Calculated properties

According to DFT (PBEsol), ThCu2Sn2 in P4/nmm (-1% biaxial strain in the (001) plane) has a volume of 20.1 Å³/atom.
At the Tersoff (force field) level, ordered Ge0.125Si0.875 in Cmm2 shows a volume of 21.6 Å³/atom.
At the rigid-ion Morse (force field) level, ordered Zr0.25Ti0.75O2 in C222 (+1.5% strain applied along the [001] axis) shows a volume of 12.2 Å³/atom.
At the r2SCAN meta-GGA level, fluorite-type magnesium fluoride shows a volume of 9.9 Å³/atom. As measured, MgF2 (P42/mnm) has a volume of 10.87 Å³/atom (diffraction).
According to DFT (PBE), ordered Mg0.2Cd0.2Zn0.6S in R3m has a volume of 21.8 Å³/atom.
According to PET-OMAD-S (machine-learned potential), WNbCN in P3m1 (+2.4% equibiaxial strain in (0001)) has a volume of 11.0 Å³/atom.
At the DFT-LDA level, ZnSnO2 in P4mm shows a volume of 15.9 Å³/atom.
According to SevenNet-l3i5 (machine-learned potential), Sr2HfMnO6 in P4/mmm (+3% uniaxial strain along [100]) (remark: not the ground state) has a volume of 13.4 Å³/atom.